First-principles data

## tetragonal LaCoSiN in P4/nmm
r2SCAN results
mean atomic volume: 15.1 A^3/atom

## rhombohedral Na3Cr3TaSe8 in R-3m
r2SCAN results
Cr–Se nearest-neighbor distance: 2.57 Å
Ta–Se nearest-neighbor distance: 2.61 Å
Na–Se nearest-neighbor distance: 2.97 Å

## trigonal arsenic(III) iodide (AsI3) in P-31m
r2SCAN shifted to the HSE06 gap + spin-orbit coupling results
static refractive index n(0): 3.00
optical dielectric constant: 9.00
589 nm refractive index: 3.77
long-wavelength refractive-index anisotropy: 0.210
birefringence (λ = 589 nm): 0.555
E_onset (direct absorption, α = 1/μm): 2.22 eV
experiment: AsI3 (R-3): electronic permittivity 3.9 (along c); AsI3 (hexagonal, R-3): refractive index 2.23 (at 589 nm, along c, approximate)

## orthorhombic calcium hydrogen difluoride (Ca(HF2)2) in Fddd
r2SCAN shifted to the HSE06 gap results
n_a(589 nm): 1.43
refractive index along the b axis at 589 nm: 1.41
refractive index along the c axis at 589 nm: 1.37

## rhombohedral Mg2Sc3CrS8 in R-3m
r2SCAN results
Weiss temperature: -26 K

## tetragonal Ni2PtSi in I4/mcm
r2SCAN results
interband ε_2 at 3 eV: 13
interband ε_2 at 5 eV: 8.5

## Rh3GaB in P63/mmc
r2SCAN results
zz component of the Rh electric-field-gradient tensor in its principal axis system: 2.09 ×10²¹ V/m²
EFG asymmetry parameter η at the Rh site: 0.99
zz component of the Ga electric-field-gradient tensor in its principal axis system: -0.07 ×10²¹ V/m²
EFG asymmetry parameter η at the Ga site: 0.00
Ga quadrupolar coupling magnitude: 0.298 MHz
max. NQR freq. (Ga): 0.149 MHz

## hexagonal Sc5HfGa3 in P63/mcm
r2SCAN results
average QTAIM atomic volume of Sc: 13.3 Å³
average QTAIM atomic volume of Hf: 20.9 Å³
average QTAIM atomic volume of Ga: 31.2 Å³

## orthorhombic Ba3VS5 in Pnma
r2SCAN+rVV10 results
zz component of the V electric-field-gradient tensor in its principal axis system: 7.33 ×10²¹ V/m²
EFG asymmetry parameter η at the V site: 0.28
V quadrupolar coupling magnitude: 9.21 MHz
max. NQR freq. (V): 1.96 MHz

## MgAg3Au4 in I4/mmm
r2SCAN results
plasma energy: 7.94 eV
rms Fermi velocity ⟨v_F²⟩^(1/2): 12.5 ×10⁵ m/s
product of resistivity and mean free path: 10.0 ×10⁻¹⁶ Ω m²
smallest principal plasma frequency: 7.53 eV
largest principal plasma frequency: 8.13 eV
best-axis ρλ: 9.58 ×10⁻¹⁶ Ω m²

## orthorhombic ordered In0.25Ga0.5Al0.25 in Pmmm
r2SCAN results
intensity reflection coefficient at 450 nm: 88 %
intensity reflection coefficient at 550 nm: 88 %
intensity reflection coefficient at 633 nm: 89 %
intensity reflection coefficient at 650 nm: 89 %

## tetragonal lithium manganese dioxide in I41/amd
r2SCAN+U results
pressure coefficient of the band gap dE_g/dP: -21.0 meV/GPa
theoretical slope of E_g versus the natural logarithm of volume: 2.13 eV
theoretical hydrostatic deformation potential of the lowest direct gap (dE/d ln V): 2.10 eV
d(log moment)/d(log volume): 0.13
modulus of hydrostatic compression: 101 GPa

## rhombohedral InNb4Te4Se4 in R3m
r2SCAN+rVV10 results
in-plane (ab) electron effective mass: 6.0 m₀
c-axis electron effective mass: 5.0 m₀

## tetragonal Cu5ZnAl2 in I41/amd
r2SCAN results
unscreened free-carrier plasma energy ħω_p: 8.47 eV
smallest principal value of unscreened ħω_p: 8.40 eV
lowest bulk plasmon energy: 2.05 eV
optical transparency window width ΔE above the plasmon: 0.00 eV
localized surface plasmon resonance quality factor −ε_1/ε_2 at 633 nm: 2.0
solar absorptance of an opaque sample: 24 %

## tetragonal Co2RhPt in I4/mmm
r2SCAN results
μ_0M: 1.25 T
Fermi-level spin polarization: -58 %

## monoclinic C4H6S3 in P21/c
r2SCAN+rVV10 shifted to the HSE06 gap results
static refractive index n(0): 1.97
optical dielectric constant: 3.86
589 nm refractive index: 2.06
long-wavelength refractive-index anisotropy: 0.155
birefringence (λ = 589 nm): 0.188
Abbe value: 12

## orthorhombic CrNi2Ir2 in Immm
r2SCAN results
E_f: -0.06 eV atom⁻¹

## Ca4RhPd2 in R-3m
r2SCAN results
(ρλ)_max (worst transport axis): 35.8 ×10⁻¹⁶ Ω m²

## NiIr in P4/mmm
r2SCAN results
average Ni Bader charge: 0.32 e
average Ir Bader charge: -0.32 e

## Cr2TiTe4 in Cm
r2SCAN results
magnetic moment per atom: 1.14 μ_B/atom

## monoclinic Cs2PaCl2F4 in C2/m
r2SCAN+rVV10 shifted to the HSE06 gap results
static refractive index n(0): 1.57
optical dielectric constant: 2.45
589 nm refractive index: 1.58
long-wavelength refractive-index anisotropy: 0.054
birefringence (λ = 589 nm): 0.056
Abbe value: 64

## tetragonal Cu4AgAu5 in P4/mmm
r2SCAN results
modulus of rigidity (G): 29.0 GPa
modulus of elasticity: 81.8 GPa
Poisson's ratio (μ): 0.41
theoretical density: 14.8 g cm⁻³
modulus of hydrostatic compression: 150 GPa
universal anisotropic index: 3.6

## monoclinic AuSbTe4 in C2/m
r2SCAN+rVV10 results
elastic modulus c44: 12.8 GPa
elastic modulus c55: 9.5 GPa
elastic modulus c66: 15.1 GPa
elastic modulus c15: 3.0 GPa
elastic modulus c25: -1.1 GPa
elastic modulus c35: 1.6 GPa

## rhombohedral MgGeP in R-3m
r2SCAN results
electronic density of states at the Fermi level N(E_F): 0.041 per eV per atom

## tetragonal Mg2TiSn in P4/mmm
r2SCAN results
PDOS(E_F) of titanium 3d orbitals per eV per atom of Ti: 0.67
PDOS(E_F) of tin 5s orbitals per eV per atom of Sn: 0.007
PDOS(E_F) of tin 5p orbitals per eV per atom of Sn: 0.25

## monoclinic SrNi4P6 in C2/c
r2SCAN results
zz component of the Sr electric-field-gradient tensor in its principal axis system: -3.36 ×10²¹ V/m²
EFG asymmetry parameter η at the Sr site: 0.90
Sr quadrupolar coupling magnitude: 24.8 MHz
max. NQR freq. (Sr): 3.85 MHz

## hexagonal YSc2Zn6 in P6/mmm
r2SCAN results
zz component of the Y electric-field-gradient tensor in its principal axis system: -2.18 ×10²¹ V/m²
EFG asymmetry parameter η at the Y site: 0.00
zz component of the Sc electric-field-gradient tensor in its principal axis system: -1.89 ×10²¹ V/m²
EFG asymmetry parameter η at the Sc site: 0.00
Sc quadrupolar coupling magnitude: 10.1 MHz
max. NQR freq. (Sc): 2.16 MHz

## monoclinic BeBrF in P21/c
r2SCAN+rVV10 results
density-of-states mass m_d* for holes: 6.2 m₀
effective DOS N_v (T = 300 K): 3.9e+20 cm^-3
splitting of the top two valence bands: 0.03 eV

## monoclinic C5H2N2O6U in C2/c
r2SCAN+rVV10 shifted to the HSE06 gap results
E_onset (direct absorption, α = 1/μm): 3.62 eV
theoretical absorption threshold measured from the band-gap energy: 0.00 eV
E_onset (direct absorption, α = 10/μm): 4.44 eV
direct contribution to the absorption coefficient at 589 nm: 0.00 per μm
limiting efficiency of a 0.5-micrometre-thick solar cell based on the direct absorption spectrum: 0.8 %

## orthorhombic Sc4SnCBi in Cmcm
r2SCAN results
elastic modulus c11: 166 GPa
elastic modulus c12: 31.9 GPa
elastic modulus c13: 45.6 GPa
elastic modulus c22: 174 GPa
elastic modulus c23: 32.1 GPa
elastic modulus c33: 165 GPa

## orthorhombic Cs2MnNbSe4 in Fddd
r2SCAN+rVV10 results
Mn quadrupolar coupling magnitude: 32.8 MHz
max. NQR freq. (Mn): 9.83 MHz
zz component of the Nb electric-field-gradient tensor in its principal axis system: -9.66 ×10²¹ V/m²
EFG asymmetry parameter η at the Nb site: 0.22
Nb quadrupolar coupling magnitude: 74.7 MHz
max. NQR freq. (Nb): 12.4 MHz

## tetragonal NiCuZn2 in P4/mmm
r2SCAN results
lightness in the CIE L*a*b* color space: 80
a*: 6
colour coordinate b*: 16
C*_ab: 17